Compound & Space group & System & Theory & Remark & Mean electron effective mass [m_e] & experiment \\
\hline
GaIn$_{2}$Sc$_{3}$N$_{6}$ & C2/m, #12 & - & GGA-PBEsol & doubtful & 0.06 & - \\
BiSbS2I2 & Pmn21 & sheet, 2 layers & PBE+D4 & - & 0.30 & - \\
Li$_{4}$SeS$_{3}$ & P3m1, #156 & - & GGA-PBEsol & - & 0.43 & - \\
CuAu-ordered GaInP$_{2}$ & - & - & GGA-PBEsol & - & 0.08 & GaInP2 (alloy, F-43m): electron mass = 0.092 m_e (film, optically detected cyclotron resonance) \\
Ge$_{3}$SnSi$_{2}$N$_{8}$ & Pm, #6 & - & rev-vdW-DF2 & - & 0.29 & - \\
Al$_{3}$Ga$_{2}$InAs$_{5}$P & Cm, #8 & - & GGA-PBEsol & - & 0.12 & - \\
SnGe$_{3}$Si$_{8}$ & C2, #5 & - & GLLB-SC & - & 0.28 & - \\
GaAl$_{3}$Li$_{4}$C$_{4}$ & P$\bar{4}$3m, #215 & - & r2SCAN+D3(BJ) & - & 0.32 & - \\
K6BiSbS8 & Cm & - & mBJ & - & 2.01 & - \\
CdMnCl4 & - & sheet & PBE+U & - & 0.47 & - \\
Mo$_{4}$S$_{3}$Te$_{5}$ & Pm, #6 & - & rev-vdW-DF2 & - & 0.59 & - \\
ZrGe2Si3N8 & Pm & - & GGA-PBEsol & doubtful & 0.52 & - \\
CdCl2 & P-4m2 & sheet, 5 layers & DFT-LDA & - & 0.34 & - \\
HfSnCa$_{2}$O$_{6}$ & P4mm, #99 & - & GGA-PBE & - & 0.43 & - \\
Ga$_{2}$Se$_{2}$S & P1, #1 & - & GGA-PBE & - & 0.17 & - \\
Pb3SSeTe & Imm2 & - & GGA-PBE & doubtful & 0.15 & - \\